First-principles data

PET-OMAD-S (machine-learned potential) gives Ga3NAs2 (P3m1) an elastic constant C44 of 35.32 GPa.
r²SCAN gives Li3Cr3VO8 (C2/m) a net magnetic moment of 0.13 μB per atom.
PBE gives IrTiSr₂O₆ (P4/mbm) an energy relative to the I4/m order of 11.40 meV/atom.
PET-MAD-S 1.6+D3(BJ) (machine-learned potential) gives Ga₂In₂SSe₃ (P3m1) (at 0.5 GPa) a volume of 25.6 Å³ per atom.
PBE predicts that cubic barium zirconate (+3% biaxial strain in the (001) plane) has a density of 5.781 g/cm³, a mean distance to the nearest neighbour of 2.311 Å, a shortest distance from Zr to its first shell of neighbours of 2.087 Å, a longest distance from Zr to its first shell of neighbours of 2.182 Å and a strain normal to the (001) plane of -1.486 %. In experiments on unstrained BaZrO3 (cubic, Pm-3m), the density is 6.26 g/cm³ (theoretical (X-ray) density).
r²SCAN gives rock salt vanadium carbide (Fm3̄m) (+2% biaxial strain in the (001) plane) a density of states within about 0.2 eV of the Fermi level of 0.570 states/eV per atom, a mean Fermi velocity of 4.695 10⁵ m/s, an energy relative to the unstrained cell of 15.34 meV/atom and a mean in-plane stress, positive in tension of 13.22 GPa.
PBE predicts that GaAl5As6 (P3m1) has a hole mass (harmonic mean over directions) of 0.206 m_e.
vdW-DF-C09 predicts that Al2NiAg (R3m) (on the lattice of Co2NiAg) has a calculated band gap of 0.00 eV.
GFN1-xTB (tight binding) gives Ga₂SiO₅ (Pnma) (-3% biaxial strain in the (010) plane) a volume of 11.7 Å³ per atom.
PBE gives PdCo₂HfSi₄ (Pm) (-0.75% biaxial strain in the (010) plane) a lattice constant a of 5.955 Å, a lattice constant b of 3.021 Å, a lattice constant c of 6.372 Å, a density of 7.676 g/cm³, a mean distance to the nearest neighbour of 2.380 Å and a shortest distance from Si to its first shell of neighbours of 2.276 Å.
r²SCAN predicts that FeSb (iron monoantimonide) (P6₃/mmc) (spins alternating (0001) planes) has a density of states within about 0.4 eV of the Fermi level of 0.758 states/eV per atom and a largest spin moment on one atom of 2.124 μB.
PBEsol gives CoNi2Cu (Cmmm) a net magnetic moment of 0.72 μB per atom.
PET-MAD-S 1.6 (machine-learned potential) predicts that Mo₃TiN₂ (Imm2) has a volume of 11.9 Å³ per atom.
rev-vdW-DF2 predicts that Mo₂Ti₂SeTe₇ (P3m1) (-1.6% biaxial strain in the (0001) plane) has a strain normal to the (0001) plane of 1.640 %.
PBE+D3(BJ) gives wurtzite InP (P63mc) (-1% uniaxial strain along [0001]) (remark: doubtful) a mean electronic relative permittivity of 11.18. Experiment gives unstrained InP (F-43m) an electronic permittivity of 9.61.
PBE+D3(BJ) gives MoZrS₄ (P6̄m2) a volume of 19.3 Å³ per atom.
PBEsol predicts that InScY₂N₄ (R3m) has a mean electron effective mass of 0.37 electron masses.
revPBE+D3(BJ) predicts that Zn₃CdS₄ (P3m1) has a calculated band gap of 1.63 eV. In the lab, Cd0.25Zn0.75S (alloy, P63mc) shows a band gap of 3.2 eV (film, optical absorption).
PET-OMat-S (machine-learned potential) gives MoZrN₂ (P4/mmm) a volume of 11.1 Å³ per atom.
GW (G0W0@PBE) predicts that MgZnO2 (P3m1) (+3% biaxial strain in the (0001) plane, other dimensions held) has a calculated smallest direct gap of 3.165 eV. As measured, MgZnO2 (alloy, P63mc) has a band gap of 4.5 eV (film).
PBEsol gives BiIn₃Au₈ (P6̄m2) (remark: doubtful) a density of states within about 0.4 eV of the Fermi level of 0.344 states/eV per atom.
PBE0 predicts that cubic Sc2O3 (Ia-3) has a calculated band gap of 6.48 eV. As measured, it has a band gap of 6.3 eV (bixbyite).
MACE-MPA-0 (machine-learned potential) gives CdZrO₃ (cadmium zirconate) (R3c) a shear modulus (Hill average) of 59.24 GPa, a Young's modulus (Hill average) of 158.1 GPa, an elastic constant C11 of 267.0 GPa, an elastic constant C12 of 142.0 GPa, an elastic constant C13 of 115.9 GPa and an elastic constant C33 of 187.6 GPa.
LDA gives AlB5N4P2 (Cm) a mean electron effective mass of 0.97 electron masses.
HSE06 gives TiK₄Se₄ (P4̄3m) a calculated band gap of 3.11 eV.
GFN1-xTB (tight binding) gives Sn₃Ge₆Si (R3m) (-0.5% biaxial strain in the (0001) plane) an energy relative to the unstrained cell of 0.488 meV/atom and a mean in-plane stress, positive in tension of -0.571 GPa.
PBE predicts that Nb₂TaZrN₄ (Pmm2) (+2.4% biaxial strain in the (001) plane, other dimensions held) has a density of states within about 0.2 eV of the Fermi level of 0.373 states/eV per atom.
GFN1-xTB (tight binding) gives Al₃GaAs₄ (Cm) (+4.5% shear strain between [001] and [010]) an energy relative to the unstrained cell of 3.938 meV/atom and a shear stress of 1.259 GPa.
PBE gives TaVN2 (P3m1) a lowest optical phonon at the zone centre (negative if imaginary) of 115.5 cm⁻¹.
MACE-MPA-0 (machine-learned potential) predicts that PtNa₂ (P6₃/mmc) (+1.5% biaxial strain in the (10-10) plane) (remark: without LO-TO splitting) has a highest zone-center phonon frequency of 212 cm⁻¹.
GW (G0W0@PBE) predicts that TiSnS4 (P3m1) has a calculated smallest direct gap of 1.605 eV.
GFN1-xTB (tight binding) gives AlGa₂PAs₂ (P3m1) (-1.2% uniaxial strain along [0001]) a volume of 22.6 Å³ per atom.